First-principles data

FeRuB2 in Imm2 | DFT (LDA) | mean atomic volume 9 A^3/atom
vacancy-ordered double perovskite Rb2SnCl6 | DFT-PBEsol | mean atomic volume 29 A^3/atom [experiment: volume 28.94 Å³/atom (diffraction)]
TlGaSSe in No. 186, +3.6% biaxial strain in the (0001) plane | PET-MAD-S 1.6+D3(BJ) (machine-learned potential) | mean atomic volume 27 A^3/atom
Hg2OS in No. 8 | SOGGA | mean atomic volume 20 A^3/atom
Si3Ge7 in R3m, +1% biaxial strain in the (0001) plane | AM05 | mean atomic volume 23 A^3/atom
Ta4NbN5 in No. 187 | DFT-HSE06 | mean atomic volume 11 A^3/atom
FeTaCSe2 in No. 156 | r2SCAN+rVV10 | mean atomic volume 16 A^3/atom
Ba4BiAsO8 in No. 65, -1.5% uniaxial strain along [100] | DFT-r2SCAN | mean atomic volume 17 A^3/atom
Cu3CdZn2S6 in No. 156 | DFT-r2SCAN | mean atomic volume 19 A^3/atom
TiSi3C4 in No. 156, +0.8% uniaxial strain along [0001] | GFN1-xTB (tight binding) | mean atomic volume 11 A^3/atom
TaB2 in R-3m | PET-OMAD-S (machine-learned potential) | mean atomic volume 10 A^3/atom [experiment: TaB2 (P6/mmm): volume 8.81 Å³/atom (diffraction)]
Na3HgF6 in No. 146 | HSE12s | mean atomic volume 14 A^3/atom
Na2HgSnSe4 in No. 82 | DFT-PBEsol | mean atomic volume 30 A^3/atom
Ag2HgO4 in No. 88 | PET-OMat-S+D3(BJ) (machine-learned potential) | mean atomic volume 13 A^3/atom
Ru, -2% uniaxial strain along [1-100] | EAM (force field) | mean atomic volume 13 A^3/atom [experiment: unstrained Ru (P63/mmc): volume 13.57 Å³/atom (diffraction)]
Zr3S2Se4 in No. 164, +1% biaxial strain in the (0001) plane | GFN1-xTB (tight binding) (remark: doubtful: it relaxed to a cell whose proportions differ from the given one's by over 8%) | mean atomic volume 24 A^3/atom
WNb5 in No. 12 | DFT-HSE06 | mean atomic volume 17 A^3/atom
VC in No. 63 | DFT-HSE06 (remark: doubtful: it relaxed to a cell whose proportions differ from the given one's by over 8%) | mean atomic volume 8 A^3/atom [experiment: VC (Fm-3m): volume 9.14 Å³/atom (diffraction)]
Hf6N2O in No. 162, at 2.5 GPa | r2SCAN+rVV10 | mean atomic volume 15 A^3/atom
NbS2F2 in No. 2, at 1 GPa | rVV10 | mean atomic volume 16 A^3/atom
CuAl in Pm-3m | DFT (LDA) | mean atomic volume 13 A^3/atom [experiment: CuAl (C2/m): volume 14.03 Å³/atom (diffraction)]
Sr2Ta2O7 in Cmcm, at 5 GPa | DFT-PBEsol | mean atomic volume 13 A^3/atom [experiment: Sr2Ta2O7 (Cmc21) at ambient pressure: volume 13.84 Å³/atom (diffraction)]
Mg3Zn2Se2Te3 in R3m, +2% biaxial strain in the (10-10) plane | DFT-PBEsol | mean atomic volume 29 A^3/atom
SrInSnH in No. 156 | DFT-HSE06 | mean atomic volume 25 A^3/atom
Ga4P3As in No. 156 | DFT (LDA) | mean atomic volume 20 A^3/atom
RbLiSnCl6 in No. 149, at 4 GPa | DFT-PBEsol | mean atomic volume 24 A^3/atom
LuAu2In in Fm-3m | DFT-PBEsol | mean atomic volume 20 A^3/atom [experiment: volume 19.84 Å³/atom (diffraction)]
Zn2TaN3 in No. 36 | PET-OMat-S (machine-learned potential) | mean atomic volume 13 A^3/atom
Ti3Ir2In3 in No. 189 | DFT (LDA) | mean atomic volume 17 A^3/atom
Ga3BP4 in No. 115 | DFT-r2SCAN | mean atomic volume 18 A^3/atom
Ag2InGaO4 in No. 166, 1 + 1 superlattice | PET-OMAD-S+D3(BJ) (machine-learned potential) | mean atomic volume 13 A^3/atom
BaPd2Zn2 in No. 69 | DFT-HSE06 | mean atomic volume 22 A^3/atom